| compound | symmetry | theory | bulk modulus [GPa] | measured |
|---|---|---|---|---|
| PtRh2 | Cmcm, no. 63 | PET-OMAD-S (machine-learned potential) | 287 | Rh0.66Pt0.33 (fcc solid solution, Fm-3m): bulk modulus 259 GPa (300 K, synchrotron XRD in diamond anvil cell) |